First-principles data

crystal  symmetry  system  method  remark  result  measured
LaZn3Al  I4mm, #107  under uniaxial strain of +1.6% in the [110] direction, other dimensions fixed  r²SCAN  -  calculated bandgap 0.00 eV  -
POF  P21  -  HSE06+D3  doubtful  hole effective mass (harmonic mean over directions) 1.190 m0  -
Hf3Fe2Ni  P4/mmm  -  vdW-DF3-opt1  -  volume per atom 15.0 A^3/atom  -
In4BNP4  R3m, #160  -3.6% [0001] uniaxial strain  HSE06  -  calculated bandgap 0.45 eV  -
alpha-Hg2MoO4  C2/c  -  BEEF-vdW  doubtful: it includes the strain energy of another functional's geometry  E_form -1.24 eV atom⁻¹  -
ZrPdGa  P63/mmc, #194  -  GGA-PBEsol  -  bulk modulus K 146 GPa  -
Mn2PtPdNi2  P4/mmm, #123  pressure: 6 GPa  GGA-PBEsol  -  relative volume change -3.089 %  -
Hf8Pt  I4/mmm, #139  -  GGA-PBEsol  -  volume per atom 20.3 A^3/atom  -
Au4In  Imma, #74  lattice parameters set to Pt4In values  r2SCAN+rVV10  doubtful  near-Fermi-level density of states (DOS, window half-width ≈ 0.2 eV) 0.285 states/eV per atom  -
SnGe3Se3Te  Pm  +1.12% shear strain between [010] and [100]  r2SCAN+rVV10  -  average electron effective mass 0.44 m0  -
Ag5Cu3  Amm2, #38  -  BEEF-vdW  -  near-Fermi-level density of states (DOS, window half-width ≈ 0.2 eV) 0.266 states/eV per atom  -
Pb5HgSe6  C2/m, #12  -  B3PW91  -  calculated bandgap 1.06 eV  -
TaMoW2Co8  P3m1  -  GGA-PBEsol  -  elastic constant C44 111.0 GPa; polycrystalline Poisson's ratio ν (Hill average) 0.296; vL (polycrystal) 6.120 km s⁻¹; transverse acoustic velocity vT in polycrystalline form 3.291 km s⁻¹; θD from elastic constants 481.3 K  -
Pd3Pt2Fe3  R-3m, #166  lattice parameters set to Co3Pt2Fe3 values  GGA-PBEsol  -  calculated bandgap 0.00 eV  -
AlSBr  C2/m, #12  -  rev-vdW-DF2  -  relative energy E_rel (reference: P21/m structure) -9.80 meV atom⁻¹  -
Bi2RuAlO6  R-3, #148  -  GGA-PBEsol  -  E_form -1.59 eV atom⁻¹  -
Sc2MnFeIr2Al2  P-4m2, #115  -  HSE06  -  near-Fermi-level density of states (DOS, window half-width ≈ 0.2 eV) 0.222 states/eV per atom; spin polarization near the Fermi level 8.06 %; highest spin magnetic moment among all atomic sites 4.001 μB  -
LiSn2Cl5  P1, #1  -  HSE06  doubtful: it includes the strain energy of another functional's geometry  E_form -1.19 eV atom⁻¹  -
Rh2Au  P-3m1, #164  -  LDA  -  E_form 0.15 eV atom⁻¹  -
CeCdPO  R-3m  on the lattice of CeZnPO  GGA-PBEsol  -  near-Fermi-level density of states (DOS, window half-width ≈ 0.2 eV) 1.561 states/eV per atom; spin polarization near the Fermi level 63.81 %; highest spin magnetic moment among all atomic sites 0.651 μB  -
Cs2BaZn2Te4  C2/m, #12  -  SevenNet-0+D3(BJ) (machine-learned potential)  -  E_form -1.00 eV atom⁻¹  -
CBrN  I4mm, #107  pressure: 4 GPa  PET-OMAD-S+D3(BJ) (machine-learned potential)  without LO-TO splitting  highest-frequency Γ mode without LO–TO splitting 2224 cm⁻¹  CBrN (Pmmn) at ambient pressure: highest zone-centre phonon = 2190 cm⁻¹ (polycrystal, 78 K, Raman)
Y2GaAl4Si  Amm2, #38  under biaxial strain of -1.5% in the (001) plane  HSE06  -  near-Fermi-level density of states (DOS, window half-width ≈ 0.2 eV) 0.168 states/eV per atom; mean biaxial stress (tension positive) -1.012 GPa  -
EuAgTeF  P4/nmm  on the lattice of EuAgSeF  r²SCAN  -  highest spin magnetic moment among all atomic sites 6.547 μB  -
Ti3Mo4  I4/mmm, #139  -  GGA-PBEsol  -  volume per atom 15.3 A^3/atom  -
CsRb2CdF5  Immm, #71  -2.25% biaxial strain parallel to (100), zero out-of-plane strain  r²SCAN  -  average electron effective mass 0.49 m0  -
VWMn4  P-3m1, #164  lattice parameters set to NbWMn4 values  r²SCAN  -  elastic constant C33 370.9 GPa; elastic constant C44 69.02 GPa; polycrystalline Poisson's ratio ν (Hill average) 0.344; vL (polycrystal) 5.814 km s⁻¹; transverse acoustic velocity vT in polycrystalline form 2.833 km s⁻¹; θD from elastic constants 408.2 K  -
Ga2SnSi3O11  P1, #1  lattice parameters set to Al2SnSi3O11 values  rev-vdW-DF2  -  calculated direct gap Eg,dir 2.454 eV  -
GeH8  I-4m2  at 1 GPa  mTASK  doubtful  hole effective mass (harmonic mean over directions) 3.640 m0  -
PbGeAs2  I-42d, #122  -  r²SCAN  -  E_form 0.05 eV atom⁻¹  -
C10H16N4O4  P21/c  -  HSE06+D3(BJ)  -  calculated bandgap 4.80 eV  -
Ti2Pt2InSb  I-42d, #122  +2.4% biaxial strain parallel to (001), zero out-of-plane strain  AK13  -  calculated direct gap Eg,dir 0.854 eV  -